DFT results

Calculations on the (010) surface of InGa4As5 (Cm) (4.1 Å film) with HSE06 hybrid DFT yield an E_vac − E_CBM of 3.39 eV.
Calculations on the (0 1 0) face of ordered CdS₀.₆Se₀.₄ (Cm) (6.3 Å slab) with r2SCAN meta-GGA yield a surface energy of 0.44 J/m².
Calculations on a (110) film of CaMgY2 (about 8 Å thick (on the ordered crystal's own axes)) with EV93 yield a D(E) averaged from about 0.2 eV below to about 0.2 eV above EF of 1.415 states/eV per atom.
Calculations on the (1 0 0) face of ordered In₀.₄Ga₀.₆As₀.₈Sb₀.₂ (I4̄m2) (8.4 Å slab) with r2SCAN meta-GGA yield a mean NN distance of 2.520 angstrom, an extent of the slab's atomic coordinates along the surface normal of 7.402 angstrom and a minimum atomic pair distance r_min of 2.425 angstrom.
With PET-MAD-S 1.6 (machine-learned potential), we obtain for ordered Mg₀.₂Hg₀.₈Se₀.₂Te₀.₈ (Imm2) a ΔHf of -0.42 eV per atom.
Calculations on an atomically thin sheet of zirconium diselenide (ZrSe₂) (R3̄m) (number of layers: 4) with TASK yield a valence band maximum below the vacuum level of 6.05 eV. In experiments on ZrSe2 (P-3m1), the ionisation energy is 6.12 eV (single crystal, (001) face, photoemission).
Calculations on the (1 1 0) face of gadolinium chromate(V) zircon (7.6 Å slab) with HSE06 hybrid DFT yield a magnetic moment per atom of 1.33 Bohr magnetons per atom.
With DFT (PBEsol), we obtain for neutral antisite Se on the Te sublattice (Se_Te) (site 2 of 3) in ordered FeTe₁.₅Se₀.₅ (Pm) (24-atom simulation cell) a D(E) averaged from about 0.4 eV below to about 0.4 eV above EF of 0.326 states/eV per atom.
With BEEF-vdW, we obtain for the (1 0 0) face of ZrTaW₂C₄ (P2₁/m) (11.9 Å slab) (remark: doubtful: it includes the strain energy of another functional's geometry) a surface energy of 3.09 J/m².
With r²SCAN+D3(BJ), we obtain for Sb incorporated on the Te sublattice (Sb_Te) (site 3 of 3) in Ag₂SnTe₃ (Cc) (5.56% Sb substitution) a calculated E_LUMO − E_HOMO of 0.000 eV.
With SevenNet-0 (machine-learned potential), we obtain for Sc₃S₄ (Cmmm) a ΔHf of -1.95 eV per atom.
With vdW-DF3-opt2, we obtain for Ta2CN (P-3m1) a D(E) averaged from about 0.4 eV below to about 0.4 eV above EF of 0.452 states/eV per atom.
With r2SCAN meta-GGA, we obtain for a (101) film of La3Ta2N6 (about 12 Å thick, with V for the outermost Ta) a D(E) averaged from about 0.2 eV below to about 0.2 eV above EF of 0.210 states/eV per atom.
Calculations on Y₂SiS (I4₁/amd) with SevenNet-l3i5 (machine-learned potential) yield a ΔHf of -1.41 eV per atom.
Calculations on ordered Ba₀.₅Ca₁.₅SrFeO₆ (P4̄) with DFT (PBEsol) yield an atomic volume of 13.3 Å^3/atom.
Calculations on a sheet of HgSe (Pnma) (3 layers) with DFT-LDA yield an E_vac − E_CBM of 4.91 eV.